Q: What does rev-vdW-DF2 give for rhombohedral Ti2Nb2Ru (space group R-3m, rhombohedral)?
A: The electronic DOS in a window of about ±0.4 eV centered on the Fermi energy is 1.110 states/eV per atom.

Task: estimate the DFT (PBEsol) result for tetragonal LuOs2Si2 (space group I4/mmm, tetragonal).
Answer: electronic DOS in a window of about ±0.4 eV centered on the Fermi energy 0.573 states/eV per atom and highest Gamma-point phonon wavenumber of the calculated cell 473.6 cm^-1

Task: estimate the HISS result for tetragonal Zr4FeNi (space group I422, tetragonal).
Answer: electronic DOS in a window of about ±0.4 eV centered on the Fermi energy 0.624 states/eV per atom, highest Gamma-point phonon wavenumber of the calculated cell 224.3 cm^-1 and energy of mixing ΔE_mix (reference states: Zr2Ni and Zr2Fe, both in space group I4/mcm) 0.762 meV atom⁻¹

Task: estimate the DFT (PBEsol) result for monoclinic SrY3Si4 (space group Cm, monoclinic).
Answer: electronic DOS in a window of about ±0.4 eV centered on the Fermi energy 0.570 states/eV per atom and energy of mixing ΔE_mix (reference states: YSi and SrSi, both in space group Cmcm) 67.15 meV atom⁻¹

Task: estimate the DFT (r2SCAN) result for L12 scandium trialuminide.
Answer: electronic DOS in a window of about ±0.4 eV centered on the Fermi energy 0.306 states/eV per atom, G_Hill 80.12 GPa, E_Hill 187.3 GPa, elastic stiffness constant C11 198.2 GPa, elastic stiffness constant C12 42.39 GPa and elastic stiffness constant C44 81.63 GPa
Experiment gives it a shear modulus of 68 GPa and a Young's modulus of 164.2 GPa (polycrystal, ultrasonic pulse echo).

Q: What does DFT (PBEsol) give for hexagonal SrCu2Al9 (space group P6/mmm, hexagonal)?
A: The electronic DOS in a window of about ±0.4 eV centered on the Fermi energy is 0.415 states/eV per atom.

Task: estimate the DFT (PBEsol) result for tetragonal Au4In2Sn3BiSb2 (space group I-42m, tetragonal).
Answer: electronic DOS in a window of about ±0.4 eV centered on the Fermi energy 0.430 states/eV per atom, G_Hill 9.64 GPa, E_Hill 27.75 GPa, highest Gamma-point phonon wavenumber of the calculated cell 140.6 cm^-1, energy of mixing ΔE_mix (reference states: Au2InSn2Sb and Au2InBi2Sb, both in space group P-4m2) -1.483 meV atom⁻¹ and Poisson's ratio (Voigt–Reuss–Hill average) 0.440

Q: What does DFT (PBEsol) give for rock-salt SnAs (space group Fm-3m)?
A: The electronic DOS in a window of about ±0.4 eV centered on the Fermi energy is 0.353 states/eV per atom, the G_Hill is 37.81 GPa, the E_Hill is 96.91 GPa, the elastic stiffness constant C11 is 166.6 GPa, the elastic stiffness constant C12 is 27.71 GPa and the elastic stiffness constant C44 is 24.54 GPa.

Task: estimate the DFT (r2SCAN) result for cubic MnFe3 (space group Pm-3n, cubic).
Answer: electronic DOS in a window of about ±0.4 eV centered on the Fermi energy 0.844 states/eV per atom, spin polarization around the Fermi energy -44.98 %, highest Gamma-point phonon wavenumber of the calculated cell 362.0 cm^-1 and largest local spin magnetic moment μ_spin 3.322 Bohr magnetons

Q: What does DFT (LDA) give for cubic MnGa4 (space group Im-3m, cubic) (+1% (111) biaxial strain)?
A: The electronic DOS in a window of about ±0.4 eV centered on the Fermi energy is 0.366 states/eV per atom and the largest local spin magnetic moment μ_spin is 1.419 Bohr magnetons.
Experiment gives MnGa4 (Im-3m) an ordered moment of 0.8 μB (for Mn, at 1.5 K, by neutron powder diffraction, on a polycrystal).

Task: estimate the vdW-DF-cx result for trigonal V6CN5 (space group P-3m1, trigonal).
Answer: electronic DOS in a window of about ±0.4 eV centered on the Fermi energy 0.780 states/eV per atom

Q: What does DFT (PBEsol) give for tetragonal Rh5PtAu2Zn4 (space group I4/mmm, tetragonal)?
A: The electronic DOS in a window of about ±0.4 eV centered on the Fermi energy is 0.962 states/eV per atom, the G_Hill is 63.01 GPa, the E_Hill is 171.6 GPa, the highest Gamma-point phonon wavenumber of the calculated cell is 248.8 cm^-1, the energy of mixing ΔE_mix (reference states: Pt3AuZn2 and Rh3AuZn2, both in space group P4/mmm) is -4.628 meV atom⁻¹ and the Poisson's ratio (Voigt–Reuss–Hill average) is 0.362.

Q: What does hybrid DFT (HSE06) give for orthorhombic Pd6CuAu2Zn3 (space group Cmmm, orthorhombic)?
A: The electronic DOS in a window of about ±0.4 eV centered on the Fermi energy is 0.192 states/eV per atom and the highest Gamma-point phonon wavenumber of the calculated cell is 213.6 cm^-1.

Task: estimate the DFT (PBEsol) result for orthorhombic TaNiB4 (space group Cmmm, orthorhombic).
Answer: electronic DOS in a window of about ±0.4 eV centered on the Fermi energy 0.349 states/eV per atom, G_Hill 132.2 GPa, E_Hill 343.6 GPa, Poisson's ratio (Voigt–Reuss–Hill average) 0.300, isotropic aggregate VP 6.999 km/s and S-wave velocity of the polycrystalline material 3.742 km/s

Task: estimate the vdW-DF-cx result for orthorhombic Y6Zn3AlGa2 (space group Immm, orthorhombic) ([001] axis strained uniaxially by +2.4%).
Answer: electronic DOS in a window of about ±0.4 eV centered on the Fermi energy 0.650 states/eV per atom

Q: What does SCAN give for trigonal NbSi5C4Ge2 (space group P3m1, trigonal)?
A: The electronic DOS in a window of about ±0.4 eV centered on the Fermi energy is 0.274 states/eV per atom.

Q: What does optB88-vdW give for orthorhombic Sc6Ni2PdZn3 (space group Cmmm, orthorhombic)?
A: The electronic DOS in a window of about ±0.4 eV centered on the Fermi energy is 0.747 states/eV per atom.

Q: What does optB86b-vdW give for hexagonal HfAlB4 (space group P6/mmm, hexagonal) (m/n superlattice, m = 1, n = 1)?
A: The electronic DOS in a window of about ±0.4 eV centered on the Fermi energy is 0.187 states/eV per atom, the Drude plasma energy ħω_p averaged over directions is 5.482 eV, the in-plane Drude plasma frequency is 5.468 eV, the unscreened plasma frequency along c is 5.509 eV, the product of resistivity and electron mean free path, averaged over directions is 12.61 10⁻¹⁶ Ω m² and the in-plane ρ0 × λ (⊥ c) is 12.11 10⁻¹⁶ Ω m².

Q: What does optB86b-vdW give for tetragonal TiTaSi (space group I4/mmm, tetragonal)?
A: The electronic DOS in a window of about ±0.4 eV centered on the Fermi energy is 0.619 states/eV per atom.

Task: estimate the r2SCAN+D3(BJ) result for hexagonal niobium disulphide (space group P63/mmc, hexagonal) (using the NbSe2 cell parameters).
Answer: electronic DOS in a window of about ±0.4 eV centered on the Fermi energy 0.644 states/eV per atom

Q: What does vdW-DF2 give for monoclinic strontium superoxide (space group C2/c, monoclinic)?
A: The electronic DOS in a window of about ±0.4 eV centered on the Fermi energy is 1.075 states/eV per atom.

Task: estimate the r2SCAN+SOC result for monoclinic SrCaLa2Pd4As4 (space group C2/m, monoclinic).
Answer: electronic DOS in a window of about ±0.4 eV centered on the Fermi energy 0.310 states/eV per atom

Task: estimate the DFT (r2SCAN) result for HfTi5Fe4Ni2 (space group I4/mmm).
Answer: electronic DOS in a window of about ±0.4 eV centered on the Fermi energy 0.846 states/eV per atom, highest Gamma-point phonon wavenumber of the calculated cell 319.8 cm^-1 and energy of mixing ΔE_mix (reference states: Hf3Fe2Ni and Ti3Fe2Ni, both in space group P4/mmm) 22.98 meV atom⁻¹

Task: estimate the mBEEF result for hexagonal Ba2Ag8ZnHg (space group P-6m2, hexagonal).
Answer: electronic DOS in a window of about ±0.4 eV centered on the Fermi energy 0.371 states/eV per atom